Computed values

a Pourbaix diagram (r2SCAN, with tabulated energies of ions and oxides) gives PtGa (P213) a mole fraction of constituent elements other than O and H leached or evolved as gas at 0.8 V, pH 1 of 50 %, a PBR based on oxygen-containing solid products (pH 1, 0.8 V) of 0.0 and a ΔG_pbx (pH 1, 0.8 V) of 1.44 eV atom⁻¹.

DFT (r2SCAN) gives H₄SnY₃ (P4/mmm) a B0 of 78 GPa.

DFT (r2SCAN) predicts that Co₂O₆Ta (P3̄1m) has a B0 of 282 GPa.

r2SCAN+U predicts that MnMo₂O₄ (Fd3̄m) has an average volume per atom of 13 Å3/atom.

DFT (r2SCAN) predicts that Li₈LuScTe₁₃Ti₄ (P3m1) has an average volume per atom of 25 Å3/atom.

DFT (r2SCAN) predicts that the (071) surface of SrF2 (Amm2) has a surface formation energy of 0.7 J m-2. In the lab, SrF2 (fluorite, Fm-3m) shows a surface energy of 0.42 J/m² (controlled cleavage).

r2SCAN+rVV10 predicts that Bi₂CrS₄ (P2₁/m) (remark: the magnetic order is undecided) has a largest atom-resolved magnetic moment of 2.79 Bohr magnetons, a spontaneous magnetization of 0.05 T, a Fermi-level spin polarization magnitude of 19 % and an energy gain of the FM state over the most stable alternative spin configuration of 0.0 meV per magnetic atom.

DFT (r2SCAN) gives RhSbY (Pnma) a shear modulus G of 45 GPa and a Young modulus of 121 GPa.

DFT (PBEsol) gives PbZr2O2 (I4/mmm) a B0 of 132 GPa.

PBEsol+DMFT at 600 K with a fixed double counting, paramagnetic predicts that Mn2NbAl (Fm-3m) (double counting: fixed, bands: pbesol, kelvin: 600) has an Eg (DMFT, paramagnetic) of 0.0 eV, a DMFT mass enhancement of 2.95, a γ per formula unit (DMFT) of 51.2 mJ/(mol K²), a largest screened local moment along one axis from paramagnetic DMFT of 1.55 Bohr magnetons and a largest instantaneous local magnetic moment along one axis from DMFT of 2.49 Bohr magnetons.

DFT (r2SCAN) predicts that CoIr₂Mn (C2/m) has a magnetic moment of 0.9 Bohr magnetons per atom.

DFT (r2SCAN) gives Au₃LaZn₅ (Cmcm) an E_form of -0.4 eV atom⁻¹.

r2SCAN+rVV10 predicts that InSbSn₃ (401) (C2/m) has a surface formation energy of 0.6 J m-2.

DFT (r2SCAN) predicts that GaMn₃Nb₂ (P6₃/mmc) has a shear modulus G of 100 GPa and a Young modulus of 233 GPa.

r2SCAN+U predicts that Cu₃Fe₈O₁₆Zn (P1) has a B0 of 183 GPa.

r2SCAN+U predicts that MnO (301) (F4̄3m) (remark: may be polar) has a surface formation energy of 1.3 J m-2.